Crystal	Space group	Case	Method	Remark	Calculated band gap [eV]	experimental value
BiNbTe4	P21/m, no. 11	1 GPa	r2SCAN+D3(BJ)	-	0.0	-
TiSiC2	R3m	-	PBE0	-	2.8	-
Cs3Bi	Fm-3m, no. 225	cell parameters taken from Rb3Bi	hybrid DFT (HSE06)	-	1.3	unstrained Cs3Bi (β, Fm-3m): band gap = 0.55 eV
cubic GaAs	-	-	PBE+D4	-	0.5	band gap = 1.4 eV (zincblende)
CdPbSSe	Pmm2, no. 25	cell parameters taken from CdHgSSe	LAK	-	1.0	-
tetragonal perovskite PbTiO3	-	-0.8% [110] uniaxial strain	HSEsol	-	2.9	-
TaMoS3Se	P3m1	+1% biaxial strain in the (0001) plane, other dimensions held	r2SCAN+D3(BJ)	-	0.0	-
PdAu	R-3m, no. 166	(0001)-plane biaxial strain: +0.5%	PW91	-	0.0	-
Zn2PbGeO6	R3, no. 146	-	GW (G0W0 from PBE)	doubtful: the step to a band edge, which was taken from another method's bands, may not hold here	1.2	-
Ru5Cu2Al3	P2/m, no. 10	20 GPa	DFT (PBEsol)	-	0.0	-
diamond (C)	-	+3% (001) biaxial strain, out-of-plane dimension fixed	hybrid DFT (HSE06)	-	4.4	unstrained C (diamond II, Fd-3m): band gap = 5.47 eV
high tridymite (SiO2)	-	-	HSE06@PBE	-	7.2	SiO2 (amorphous, fused silica): band gap = 8.9 eV
Al6P5As	P3m1, no. 156	(0001)-plane biaxial strain: -1%	HSE06@PBE	-	1.9	-
HfZrO4	P-4m2, no. 115	+3% [110] uniaxial strain	GW (G0W0 from PBE)	-	5.5	-
SnGeCO	P3m1, no. 156	-	DFT (r2SCAN)	-	0.0	-
YAlO3	R32, no. 155	4 GPa	hybrid DFT (HSE06)	-	6.0	-
In4Sb3I3	P2/m	-	DFT (r2SCAN)	-	0.0	-
BaCaMg4P4	P2/m, no. 10	-	PBE+D3	-	1.4	-
LaRhGe3	I4mm, no. 107	-	LAK	-	0.0	band gap = 0 eV (a metal, no gap)
TiSiO4	C2, no. 5	12 GPa	RPBE	-	3.8	-
NbMoS2Se2	P3m1, no. 156	-	hybrid DFT (HSE06)	-	0.0	-
3R-MoS2	R3m	+2.4% uniaxial strain along [11-20]	HSE06@PBE	-	1.2	-
K2Se	P63/mmc, no. 194	0.5 GPa	DFT (PBEsol)	-	1.6	-
Fe6PtAu	P4/mmm, no. 123	+1.5% axial strain along [110] at fixed cross-section	DFT (PBEsol)	-	0.0	-
ScAlN2	P4/mmm, no. 123	(100)-plane biaxial strain: +1.2%	hybrid DFT (HSE06)	-	1.8	-
Tl4AgAlH8	Cmmm, no. 65	-	DFT (PBE)	-	0.0	-
CdBeSeTe	P3m1, no. 156	-	DFT (PBE)	-	0.5	-
Ti2NbVSi4	Pmmm, no. 47	(001)-plane biaxial strain: -3%	DFT (PBEsol)	-	0.0	-
Li2TaNbO6	C2	+1.5% biaxial strain in the (001) plane	DFT (PBE)	-	3.7	-
BaLa2TiO6	R32, no. 155	4 GPa	PW91	-	2.2	-
tetragonal SiS2	I-42d, no. 122	-	GW (G0W0 from PBE)	-	4.0	-
In4P3As	Cm, no. 8	(001)-plane biaxial strain: +0.5%	HSE06@PBE	-	1.0	-